{"compound": "CsUV3O11", "space_group": "P21/c", "method": "r2SCAN+rVV10", "volume per atom [Å3/atom]": 14.4, "experiment": "volume = 14.70 Å³/atom (diffraction)"}
{"compound": "BaCo3(P2O7)2", "space_group": "P21/c", "method": "r2SCAN+U", "magnetic moment [μ_B/atom]": 0.00}
{"compound": "Y2FeSi2", "space_group": "C2/m", "method": "r2SCAN", "remark": "metallic, and in good metals electrons carry most of the heat", "Pugh ratio (K/G)": 1.37, "P-wave velocity VP [km s⁻¹]": 6.08, "speed of sound (transverse waves) [km s⁻¹]": 3.69, "average elastic wave velocity vm [km s⁻¹]": 4.08, "ΘD [K]": 452, "minimum lattice thermal conductivity κ_min [W/mK]": 1.0}
{"compound": "YPd5Au2", "space_group": "I4/mmm", "method": "r2SCAN", "real dielectric function ε1(633 nm)": -4.3, "ε2 at 633 nm": 22}
{"compound": "Y4SiN3", "space_group": "P63/mmc", "method": "r2SCAN", "elastic modulus c11 [GPa]": 253, "elastic modulus c12 [GPa]": 72.8, "elastic modulus c13 [GPa]": 75.7, "elastic modulus c33 [GPa]": 263, "elastic modulus c44 [GPa]": 97.2}
{"compound": "Mn3(PO4)2", "space_group": "P21/c", "method": "r2SCAN+U shifted to the HSE06 gap", "refractive index in the long-wavelength limit": 1.63, "high-frequency dielectric constant ε∞": 2.67, "589 nm refractive index": 1.65, "Δn(λ → ∞)": 0.032, "birefringence (λ = 589 nm)": 0.034, "Vd": 58}
{"compound": "Ca10Al6Si13N30", "space_group": "P1", "method": "HSE06", "calculated band gap [eV]": 3.06}
{"compound": "Rb2MnS2", "space_group": "Ibam", "method": "r2SCAN", "average manganese spin moment with its induced spin polarisation included [μB]": 4.84}
{"compound": "C15H11N3O4S", "space_group": "P21", "method": "r2SCAN+rVV10", "density of states effective mass for electrons [m_0]": 4.1, "effective density of states in the conduction band at 300 K [cm⁻³]": 2.1e+20, "E_CB2 − E_CB1 [eV]": 0.00, "hole effective mass mh* [m_0]": 3.5, "hole DOS effective mass [m_0]": 3.4, "Nv at 300 K [cm⁻³]": 1.6e+20}
{"compound": "Ni2RhAu", "space_group": "P4/mmm", "method": "r2SCAN", "CIELAB lightness": 87, "a* value": 1, "b*": 5, "chroma (C*ab)": 5}
{"compound": "Rb2SnS3", "space_group": "C2/m", "method": "r2SCAN+rVV10", "Bader partial charge averaged over Rb sites [e]": 0.83, "Bader partial charge averaged over Sn sites [e]": 1.55, "Bader partial charge averaged over S sites [e]": -1.07}
{"compound": "Bi3Te4O10Cl5", "space_group": "C2/m", "method": "r2SCAN+rVV10", "conduction-band effective mass [m_0]": 0.67}